DFT results

We ran GW (G₀W₀@PBEsol) on B3 BeSe and found that its calculated smallest direct gap is 5.782 eV. When BeSe (F-43m) is measured, the smallest direct gap is 5.5 eV (zincblende, direct gap at zone centre). When diamond cubic Si (No. 227) is calculated with GW (G₀W₀@PBE), the calculated smallest direct gap is 3.179 eV. Experiment gives Si (Fd-3m) a smallest direct gap of 3.3 eV (approximate direct optical transition threshold). When MgZnO2 (No. 156) (+4.5% uniaxial strain along [0001]) is calculated with HSE06@PBE, the calculated smallest direct gap is 3.438 eV. As measured, MgZnO2 (alloy, P63mc) has a band gap of 4.5 eV (film). We ran GW (G₀W₀@PBE) on rock-salt LiCl (Fm-3m) and found that its calculated smallest direct gap is 9.247 eV. When LiCl (Fm-3m) is measured, the band gap is 9.4 eV (NaCl structure). When β-AgI (at 1 GPa) is calculated with PBE0, the calculated smallest direct gap is 2.719 eV. When AgI (P63mc) at ambient pressure is measured, the band gap is 2.8 eV. We ran GGA-PBEsol on ScGaN2 (R-3m) (+1% biaxial strain in the (0001) plane) and found that its calculated smallest direct gap is 2.768 eV. When rock-salt BaSe (No. 225) (+1% biaxial strain in the (001) plane) is calculated with GGA-PBEsol, the calculated smallest direct gap is 2.035 eV. Experiment gives unstrained BaSe (NaCl type, Fm-3m) a smallest direct gap of 3.66 eV (single crystal, 2 K, direct gap at X point). We ran HSE06@PBE on AlBAs2 (No. 115) (+1% uniaxial strain along [100]) and found that its calculated smallest direct gap is 1.266 eV. When rock-salt NaCl (Fm-3m) (at 2 GPa) is calculated with revPBE, the calculated smallest direct gap is 5.738 eV. As measured, NaCl (Fm-3m) at ambient pressure has a band gap of 8.5 eV. We ran GW (G₀W₀@PBE) on wurtzite ZnO (P63mc) (at 2.5 GPa) and found that its calculated smallest direct gap is 1.890 eV. When ZnO (wurtzite, P63mc) at ambient pressure is measured, the band gap is 3.37 eV. When wurtzite ZnS is calculated with DFT-LDA, the calculated smallest direct gap is 2.123 eV. As measured, it has a band gap of 3.91 eV (2H, 2 K, gap at Gamma). We ran HSE on BAl2As3 (No. 119) and found that its calculated smallest direct gap is 1.606 eV. We ran GW (G₀W₀@PBE) on rock-salt NaBr (Fm-3m) (-1.5% biaxial strain in the (110) plane, other dimensions held) and found that its calculated smallest direct gap is 6.676 eV. When unstrained NaBr (Fm-3m) is measured, the band gap is 7.1 eV. We ran HSE06@PBE on ZnSiN2 (No. 156) (+2% biaxial strain in the (0001) plane, other dimensions held) and found that its calculated smallest direct gap is 2.018 eV. We ran r2SCANh on ZrNiSn half-Heusler and found that its calculated smallest direct gap is 1.476 eV. As measured, it has a smallest direct gap of 1.0 eV (half-Heusler, single crystal, optical reflectivity with Kramers-Kronig analysis). We ran GGA-PBEsol on KInSe2 (No. 140) (on the lattice of TlInSe2) and found that its calculated smallest direct gap is 1.808 eV. Experimentally, KInSe2 (C2/c) has a band gap of 2.71 eV (film, UV/visible spectroscopy). When HfSnO4 (No. 141) is calculated with HSE, the calculated smallest direct gap is 4.182 eV. We ran HSE on SiC (P3m1) (+2% uniaxial strain along [1-100], other dimensions held) and found that its calculated smallest direct gap is 3.232 eV. Experiment gives unstrained SiC (cubic, F-43m) a smallest direct gap of 6.0 eV (300 K). We ran SCAN on Li2O (No. 225) and found that its calculated smallest direct gap is 5.961 eV. When tetragonal PbTiO3 (P4mm) is calculated with r²SCAN, the calculated smallest direct gap is 2.852 eV. We ran PW91 on rock-salt SrTe (Fm-3m) and found that its calculated smallest direct gap is 2.523 eV. In the lab, SrTe (Fm-3m) shows a smallest direct gap of 3.6 eV (optical spectroscopy). We ran HSE06@PBE on NaNCO (R3m) (+1% biaxial strain in the (0001) plane) and found that its calculated smallest direct gap is 6.114 eV. When GaAl2P2N (No. 8) is calculated with r2SCAN+D3(BJ), the calculated smallest direct gap is 0.780 eV. When ScAlN2 (No. 123) (+1.2% uniaxial strain along [110]) is calculated with mBJ, the calculated smallest direct gap is 1.666 eV.